Simulation summary

At the r²SCAN+rVV10 level, monoclinic Sr2ScSbO6 (space group No. 14) shows a volume per atom of 12.9 Å3/atom.
According to HSE06+D3, TlLaI (space group R-3m) has a volume per atom of 35.0 Å3/atom.
According to r2SCAN, monoclinic GaAl3N4 (space group No. 8) has a volume per atom of 10.7 Å3/atom.
According to r²SCAN+rVV10, orthorhombic Cu2SiSeS2 (space group No. 44) has a volume per atom of 18.3 Å3/atom.
At the r2SCAN level, orthorhombic TbFe6Sn6 (space group No. 63) shows a volume per atom of 17.5 Å3/atom. Measurements on it find a volume of 17.22 Å³/atom (diffraction).
According to HSE06, tetragonal Cu2GaAlSe4 (space group No. 82) has a volume per atom of 22.1 Å3/atom.
According to HSE06, rhombohedral CaMgS2 (space group No. 166) has a volume per atom of 20.2 Å3/atom.
According to r2SCAN, rhombohedral Pt2AuPb4 (space group No. 166) has a volume per atom of 24.6 Å3/atom.